r2SCAN predicts that trigonal ordered Sc₀.₅In₀.₅N [No. 156] (ε_biax = -3% in the (0001) plane, all other strains zero) has a lowest optical phonon at the zone centre (negative if imaginary) of 114.8 cm⁻¹ and a mean electronic relative permittivity of 6.091. PBEsol gives SrMn4O8 [R-3m] a net moment of 0.77 μB per atom. SCAN predicts that tetragonal Al₂FeLa₃O₉ [No. 123] has a calculated band gap of 0.00 eV. PBEsol predicts that TaSbS5 [P2/m] has a density of states within about 0.4 eV of the Fermi level of 0.300 states/eV per atom. PET-MAD-S 1.6 (machine-learned potential) predicts that KLiAgI3 [Pmm2] has an energy of formation of -1.24 eV per atom. PBEsol predicts that Sn3PtS8 [R-3m] (+0.8% biaxial strain in the (0001) plane) has a volume of 22.8 Å³ per atom. PBE gives CrTaO4 [Cmcm] a mean electron mass of 0.88 electron masses. PET-OMAD-S+D3(BJ) (machine-learned potential) predicts that InGaZnO4 [R3m] (+1.5% biaxial strain in the (0001) plane, other dimensions held) has an energy relative to the unstrained cell of 6.209 meV/atom and a mean in-plane stress, positive in tension of 5.517 GPa. SCAN predicts that trigonal Al₂SrSi₂ [No. 164] has an energy of formation of -0.35 eV per atom. SevenNet-l3i5 (machine-learned potential) predicts that HfSn3O8 [P-42m] has an energy of formation of -1.98 eV per atom. rev-vdW-DF2 predicts that monoclinic SnZnO₂ [No. 11] has a calculated band gap of 1.12 eV. LDA predicts that orthorhombic SnPbO₃ [No. 38] (ε_biax = +2.25% in the (010) plane) (remark: without LO-TO splitting) has a top optical phonon of 623 cm⁻¹. r2SCAN+rVV10 gives rhombohedral Sn₂Sb₂Te₅ [No. 160] a calculated band gap of 0.00 eV. HSE06@PBE predicts that trigonal Al₂GaN₃ [No. 156] (ε_biax = -1% in the (112̄0) plane) has a calculated smallest direct gap of 4.432 eV. As measured, Al2GaN3 (alloy, P63mc) has a band gap of 4.87 eV (film, optical transmittance and reflectance). revPBE gives orthorhombic MoWTa₂Si₈ [No. 35] (ε_biax = -3% in the (100) plane, all other strains zero) a density of states within about 0.4 eV of the Fermi level of 0.221 states/eV per atom. PBEsol gives rhombohedral BiTlSe₂ [No. 166] (ε_biax = +1.2% in the (0001) plane) an energy relative to the unstrained cell of 1.640 meV/atom and a mean in-plane stress, positive in tension of 0.771 GPa.